Computed values

Ga2AlAs3 (space group Imm2, no. 44), +1% (001) biaxial strain by GFN1-xTB (tight binding) -> volume per atom 23.4 Å³ per atom
CsLuTi2O6 (space group Amm2, no. 38) by mBJ -> direction-averaged hole mass mh (harmonic mean) 1.868 m_0
Al2Pb (space group Fm-3m) by DFT-PBE -> Fermi velocity averaged over the Fermi surface 9.045 10⁵ m/s
Ca2TiSnO6 (space group P4/mmm, no. 123) by CHGNet 0.3.0 (machine-learned potential) -> volume per atom 12.6 Å³ per atom
Au3Bi (space group Fm-3m, no. 225) by DFT (r2SCAN) (remark: doubtful) -> density of electronic states g(E) within roughly 0.2 eV on either side of the Fermi level 0.408 states/eV per atom
L21 MnRu2Si by DFT-PBE (remark: not the ground state) -> net magnetic moment μ 0.75 μ_B/atom
3C-SiC (space group F-43m), -1.5% uniaxial strain along [001], other dimensions held by DFT-PBE (remark: without LO-TO splitting) -> highest optical phonon frequency at Γ 789 cm-1 [experimental value: unstrained SiC (3C (zinc blende), F-43m): highest zone-centre phonon 797.5 cm⁻¹ (292 K, FTIR reflectance)]
RbKCl2 (space group P4/mmm), +1% uniaxial strain along [100] by DFT-PBE (remark: without LO-TO splitting) -> highest optical phonon frequency at Γ 134 cm-1
cinnabar HgTe by DFT-PBE -> minimum optical phonon frequency ω_min at the Γ point (imaginary modes negative) 16.07 cm-1
Heusler MnNi2Ge (space group Fm-3m), +1.5% uniaxial strain along [001] by DFT-PBEsol -> net magnetic moment μ 0.96 μ_B/atom
Hf3ZrSe8 (space group C2/m), -2% biaxial strain in the (100) plane by PET-OMat-S+D3(BJ) (machine-learned potential) -> E_strain 8.548 meV atom⁻¹, mean in-plane stress (negative in compression) -2.791 GPa
PbI2, nanosheet by DFT-PBE -> electron band mass 0.28 m_0
L10 PdZn (space group P4/mmm, no. 123), +1% uniaxial strain parallel to [100] by MACE-MPA-0 (machine-learned potential) -> minimum optical phonon frequency ω_min at the Γ point (imaginary modes negative) 149.4 cm-1
NaInCl4 (space group R-3m, no. 166) by DFT-PBE -> electron band mass 0.45 m_0
SnCuO2 (space group P4/nmm) by DFT (LDA) -> theoretical energy band gap 0.00 eV
Bi5SbS9, sheet by DFT-PBE -> ionization potential (IP) 6.19 eV